First-principles data

PBEsol+D3(BJ)+U run on MgO6SnTe [P312, no. 149] finished: mean electronic dielectric constant ε∞ = 3.715, static refractive index n(0) averaged over directions = 1.927, birefringence Δn (ne − no) = -0.177
PBEsol run on rhombohedral BaO3Ti [R3m, no. 160], biaxially strained by +3% in the (10-10) plane, cell otherwise fixed finished: strain-induced change in total energy = 17.78 meV/atom, mean biaxial stress (tension positive) = 7.119 GPa
LDA run on rock salt InN [Fm-3m, no. 225], shear strain of +4.5% between the [110] and [001] directions finished: theoretical VBM–CBM gap = 0.00 eV; vs measured: unstrained InN (P63mc): band gap = 0.7 eV (photoluminescence)
AM05 run on Se3SiSn [R-3, no. 148] finished: ΔEf = -0.28 eV/atom
MACE-MPA-0 (machine-learned potential) run on AlB2-type ZrB2 [P6/mmm] finished: lowest ω_opt(Γ) (< 0 if imaginary) = 405.9 cm-1
PET-MAD-S 1.6+D3(BJ) (machine-learned potential) run on HgNO2 [P21/c, no. 14], P = 1.5 GPa (remark: without LO-TO splitting) finished: highest Γ-point phonon frequency = 1415 cm-1
EAM (force field) run on ordered W0.8Mo0.2 [Fmmm, no. 69], ε_[010] = +2.4%, uniaxial finished: strain-induced change in total energy = 10.86 meV/atom, axial stress under uniaxial loading (tensile positive) = 9.175 GPa
HSE06 run on Nb3Ta8Zr [C2/m, no. 12] finished: theoretical VBM–CBM gap = 0.00 eV
HSE06 run on AlSnTe3 [P-31m, no. 162], (0001)-plane biaxial strain: +2% finished: theoretical VBM–CBM gap = 0.76 eV
r²SCAN run on RhSc2AlS6 [R-3] finished: ρ_calc = 3.619 g/cm3, average nearest-neighbor distance ⟨dNN⟩ = 2.447 Å, lattice parameter a = 6.294 Å, length of lattice vector c = 16.54 Å, mean Al–neighbor distance (6 nearest neighbors) = 2.443 Å, mean Sc–neighbor distance (6 nearest neighbors) = 2.563 Å
LDA run on BaHLiS [P4/nmm, no. 129] finished: lowest ω_opt(Γ) (< 0 if imaginary) = 52.22 cm-1, mean electronic dielectric constant ε∞ = 5.163, static refractive index n(0) averaged over directions = 2.272, birefringence Δn (ne − no) = -0.036
PBEsol run on AsBa4BiO [I4mm, no. 107] finished: ΔEf = -1.54 eV/atom
PBEsol run on CsLiHgS2 [I-4m2] finished: lowest ω_opt(Γ) (< 0 if imaginary) = 46.03 cm-1
LDA run on ordered Zr0.5Ti0.5B2 [Immm, no. 71] finished: ΔEf = -1.07 eV/atom
r2SCAN+SOC run on B2CaIr2 [Fddd, no. 70], in the SrIr2B2 lattice finished: mean density of states in a window of roughly ±0.2 eV centred on EF = 0.163 states/eV per atom
N12-SX run on Ag2MgSe4Si [I-42m, no. 121] finished: theoretical VBM–CBM gap = 1.89 eV